Relaxed structures from a DFT study of GaN (P63mc) with Bi on 6.25% of the N sites (2.7×10²¹ cm⁻³); periodic array of neutral dopants, at the undoped r2SCAN lattice

They can include metastable forms, forms that only their symmetry keeps from distorting, and reference structures, such as a clean host or a free molecule. Many lattices were held, and may come from another functional.

A doped cell (BiGa16N15), relaxed in r2SCAN on the undoped crystal's lattice:
{"group": "P3m1", "cell": {"a": 6.368, "c": 10.369}, "sites": [["Bi", "1b", "1/3", "2/3", 0.8384], ["Ga", "1a", 0, 0, 0.2413], ["Ga", "1a", 0, 0, 0.7531], ["Ga", "1b", "1/3", "2/3", 0.0676], ["Ga", "1b", "1/3", "2/3", 0.5002], ["Ga", "3d", 0.324, 0.162, 0.4951], ["Ga", "3d", 0.3388, 0.1694, 0.9992], ["Ga", "3d", 0.5063, 0.0125, 0.2604], ["Ga", "3d", 0.5203, 0.0407, 0.7309], ["N", "1a", 0, 0, 0.0545], ["N", "1a", 0, 0, 0.5646], ["N", "1b", "1/3", "2/3", 0.3086], ["N", "3d", 0.3233, 0.1617, 0.3124], ["N", "3d", 0.3358, 0.1679, 0.8093], ["N", "3d", 0.5037, 0.0075, 0.5471], ["N", "3d", 0.5083, 0.0167, 0.077]]}
